Simulation summary

Calculations on Ga6PN5 (#157) (+1.5% (0001) biaxial strain) with PBEsol (remark: doubtful) yield a static relative permittivity of 12.5. With PET-OMat-S (machine-learned potential), we obtain for Ta4Nb3C7 (R-3m) (-1% biaxial strain in the (0001) plane) a cell volume per atom of 11.2 Å³/atom. With SCAN, we obtain for TaSbS5 (#107) (remark: doubtful: it includes the strain energy of another functional's geometry) a heat of formation of -0.20 eV/atom. With PBEsol, we obtain for Zn2HfSnO6 (#14) (-3% (010) biaxial strain) an E_strain of 21.45 meV per atom and a mean in-plane stress σ∥ (positive = tensile) of -10.33 GPa. Measurements on unstrained Ba3Nb2O8 (R-3m) find a volume of 17.29 Å³/atom (diffraction). With r2SCAN, we obtain for palmierite-type Ba3Nb2O8 (#166) (+3% strain applied along the [1-100] axis) a cell volume per atom of 17.7 Å³/atom. With LDA, we obtain for a 2D sheet of Bi2Te3 an a of 4.298 Å, an average nearest-neighbor distance ⟨dNN⟩ of 3.051 Å and a thickness excluding van der Waals radii of 7.458 Å. With PET-OMAD-S+D3(BJ) (machine-learned potential), we obtain for ordered MoS0.5Se1.5 (#164) (ordered, space group P-3m1, 5% unlike pairs) a ΔE relative to the P3m1 configuration of 2.702 meV per atom. In the lab, CdO (Fm-3m) shows a volume of 12.95 Å³/atom (diffraction). With r2SCAN, we obtain for monteponite (CdO) a cell volume per atom of 13.0 Å³/atom.